Simulation summary

| Formula | Space group | Case | Functional | Remark | Result | experiment |
|---|---|---|---|---|---|---|
| HfWZrC3 | P-3m1 | at 15 GPa | r²SCAN | - | density of electronic states g(E) within roughly 0.4 eV on either side of the Fermi level 0.212 states/eV per atom | - |
| tetragonal Pb₂TiSnO₆ | I4mm, #107 | under an applied pressure of 1.5 GPa | PBE | - | calculated bandgap energy 2.21 eV | - |
| trigonal Sn₇Si₅ | P3m1, #156 | -2.4% [11-20] uniaxial strain | PBEsol | - | ⟨ε⊥⟩ 0.694 % | - |
| orthorhombic BaCo₂CN | Fmmm, #69 | ε_biax = -3% in the (001) plane | LDA | - | density of electronic states g(E) within roughly 0.2 eV on either side of the Fermi level 0.542 states/eV per atom | - |
| cubic NaLaFeTaO₆ | F-43m, #216 | under an applied pressure of 9 GPa | PBEsol+U | - | calculated bandgap energy 0.80 eV | - |
| trigonal CuAlNF | P3m1, #156 | - | MS2 | - | ΔHf -1.21 eV per atom | - |
| GaAlN2 | P3m1 | -2.4% biaxial strain in the (0001) plane | PBE | - | cell volume per atom 10.8 Å³ per atom | - |
| cubic LuIn₃ | Pm-3m, #221 | ε_biax = -1.2% in the (001) plane | PBEsol | - | density of electronic states g(E) within roughly 0.2 eV on either side of the Fermi level 0.420 states/eV per atom; strain-induced change in total energy 2.524 meV/atom; average of the two in-plane principal stresses (tension taken as positive) -1.428 GPa | - |
| hexagonal Sc₃AlN₄ | P-6m2, #187 | - | PBE | - | shear modulus (VRH average) 73.98 GPa; E_VRH 193.2 GPa; Poisson's ratio (Hill) 0.305; longitudinal sound speed in the polycrystalline material 8.638 km s⁻¹; polycrystalline transverse sound velocity 4.571 km s⁻¹ | - |
| CdBr2 | - | sheet, on the lattice of CdCl2 | LDA | - | electron affinity χ 3.85 eV | - |
| rhombohedral CaB₂SnO₆ | R-3, #148 | - | HSE06@PBE | - | calculated lowest direct band-gap energy E_dir 6.140 eV | - |
| monoclinic CoIrRu₂CuAl₅ | Pm, #6 | - | SevenNet-0 (machine-learned potential) | without LO-TO splitting | highest optical phonon frequency at Γ 364 1/cm | - |
| orthorhombic MgZnO₂ | Pmc2₁, #26 | - | PW91 | - | calculated bandgap energy 2.17 eV | MgZnO2 (alloy, P63mc): band gap = 4.5 eV (film) |
| HfSnSSe₃ | - | 2D form, -1.5% equibiaxial in-plane strain | HSE06 | doubtful: the run may have ended in a false, metastable or unconverged electronic or spin state | workfunction 6.08 eV | - |
| tetragonal K₂NaMnF₆ | I4/mmm, #139 | +2.4% (001) biaxial strain, out-of-plane dimension fixed | PBE | - | avg. NN distance rNN 2.206 Å; smallest first-neighbour distance of sodium 2.260 Å; longest center-to-vertex distance in the Na coordination polyhedron 2.357 Å | - |
| cubic ZrVF₆ | Fm-3m, #225 | - | PW91 | - | largest local magnetic moment (spin contribution) 2.398 μ_B | - |
| monoclinic In₂GaAl₃N₆ | Cm, #8 | +2.4% [100] uniaxial strain | PBEsol | - | strain-induced change in total energy 4.923 meV/atom; σ_uniaxial (tensile > 0) 5.510 GPa | - |
| tetragonal Na₂Al₂SiSb | P4mm, #99 | - | revPBE | doubtful: it includes the strain energy of another functional's geometry | ΔHf -0.14 eV per atom | - |
| cubic Pt₃Zn | Pm-3m, #221 | constrained to the Ag₃Zn lattice | SevenNet-l3i5 (machine-learned potential) | without LO-TO splitting | highest optical phonon frequency at Γ 100 1/cm | - |
| tetragonal In₂AlAs₂Sb | I-4m2, #119 | - | PW91 | - | second-order elastic constant C44 32.40 GPa; Poisson's ratio (Hill) 0.278; calculated Vickers hardness (empirical relation) 3.877 GPa; longitudinal sound speed in the polycrystalline material 4.120 km s⁻¹; polycrystalline transverse sound velocity 2.283 km s⁻¹; θD from elastic constants 244.6 K | - |
| HfSnS₄ | - | 2D form | HSEsol | - | IP 7.14 eV | - |
| orthorhombic Ge₂SeTe | Pmn2₁, #31 | [001]–[010] shear strain: +2.25% | HSE06@PBE | - | calculated bandgap energy 0.76 eV | - |
| carobbiite (KF) | - | ε_biax = +2.4% in the (001) plane | MACE-MPA-0 (machine-learned potential) | - | cell volume per atom 20.7 Å³ per atom | unstrained KF (Fm-3m): volume = 19.11 Å³/atom (diffraction) |
| hexagonal Li₆CoSn₂ | P-62m, #189 | - | PET-OMat-S (machine-learned potential) | - | shear modulus (VRH average) 17.71 GPa; E_VRH 44.82 GPa; second-order elastic constant C11 58.64 GPa; second-order elastic constant C12 19.75 GPa; second-order elastic constant C13 11.23 GPa; second-order elastic constant C33 86.74 GPa | - |